At the DFT-LDA level, La5Ag intermetallic (space group P4/mmm, #123) (+2% biaxial strain in the (110) plane) shows a density of states within about 0.2 eV of the Fermi level of 1.609 states/eV per atom. At the DFT-LDA level, ZrNiSi (zirconium nickel silicide) (space group P4/nmm, #129) shows a formation energy of -1.0 eV/atom. At the DFT-LDA level, TiAl2 intermetallic (space group P6/mmm, #191) shows a volume of 15 Å³/atom. Measurements on TiAl2 (Cmmm) find a volume of 16.09 Å³/atom (diffraction). According to r2SCAN meta-GGA, NbVO5 (niobium vanadium oxide) (space group Pmn21, #31) (remark: without LO-TO splitting) has a highest zone-center phonon frequency of 993 cm-1. At the r2SCAN meta-GGA level, AlCa3Ga2La3Si3 (space group C2, #5) shows a formation energy of -0.7 eV/atom. According to optB88-vdW, MoRuHg intermetallic (space group I4mm, #107) (on the lattice of MoRuAu) has a computed band gap of 0.0 eV. According to rVV10, Al2Mg2SeTe4 (space group P-3m1, #164) (-1% uniaxial strain along [1-100]) (remark: without LO-TO splitting) has a highest zone-center phonon frequency of 390 cm-1. According to vdW-DF-cx, BaMg2S3 (barium magnesium sulfide) (space group P-3m1, #164) has a mean electron effective mass of 0.47 m_e. At the HSE06 hybrid DFT level, fcc Zn shows a density of states within about 0.2 eV of the Fermi level of 0.292 states/eV per atom. According to AM05, CaAg2Te2 (calcium silver telluride) (space group P-3m1, #164) has a mean electron effective mass of 0.12 m_e. According to HSE06 hybrid DFT, RaBe2P2 (radium beryllium phosphide) (space group I4/mmm, #139) has a computed band gap of 1.0 eV. At the DFT (PBEsol) level, BaB2HfO6 (space group R-3c) (remark: without LO-TO splitting) shows a highest zone-center phonon frequency of 1248 cm-1.